Calculated properties

compound  space group  system  lab value  functional  remark  result
monoclinic HfTa2Nb4N7  C2/m, No. 12  -  -  PBEsol  -  density of states within about 0.4 eV of the Fermi level 0.379 states/eV per atom
alpha-GeSe  Pnma  sheet, 3 layers  GeSe (orthorhombic (GeS-type, Pnma)): ionisation energy = 5.47 eV (photoemission)  rev-vdW-DF2  -  ionization potential 4.72 eV
HfZr2TiSe8  P2/m  sheet, 2 layers  -  r2SCAN+rVV10  -  electron affinity 5.41 eV
orthorhombic Sc2AlN3  Immm, No. 71  -  -  r²SCAN  -  volume 10.4 Å³ per atom
SnSiO4  Pmn21  (100) surface, 7.5 Å film  -  PBEsol  doubtful: the cell's symmetry or starting geometry may have kept it from a lower structure  electron affinity 6.05 eV
B20 CoGe  P213  -  -  LDA  -  volume 11.6 Å³ per atom
zinc-blende gallium nitride(110) surface  -  6.4 Å thick layer  bulk GaN (zincblende, F-43m): band gap = 3.3 eV (0 K)  HSE06@PBE  -  calculated band gap 2.82 eV
rhombohedral LiPF6 (lithium hexafluorophosphate)  R-3, No. 148  neutral vacancy on the fluorine sublattice (VF), +3% biaxial epitaxial strain on (0001) (ordered-phase indexing), 32-atom simulation cell, elemental phases as reference  -  PBEsol  doubtful: it includes the strain energy of another functional's geometry  formation energy 5.12 eV
GaAl4AsP4  I-4  -  -  SevenNet-l3i5+D3(BJ) (machine-learned potential)  -  shear modulus (Hill average) 39.39 GPa; Young's modulus (Hill average) 103.2 GPa; elastic constant C11 134.0 GPa; elastic constant C12 63.09 GPa; elastic constant C13 74.30 GPa; elastic constant C33 122.4 GPa
orthorhombic MnCoB2(100) surface  Pmn2_1, No. 31  4.5 Å thick layer  -  PBE  -  surface energy 3.00 J/m²
face-centered cubic platinum  -  substitutional ruthenium (RuPt), 1 out of 27  -  PBE  -  substitution energy 0.16 eV
monoclinic WMoReS6  Cm, No. 8  nanosheet, 2L  -  r2SCAN+D3(BJ)  -  mean distance to the nearest neighbour 2.383 Å; height between the outermost atoms 9.279 Å; mean spacing of the layers 6.136 Å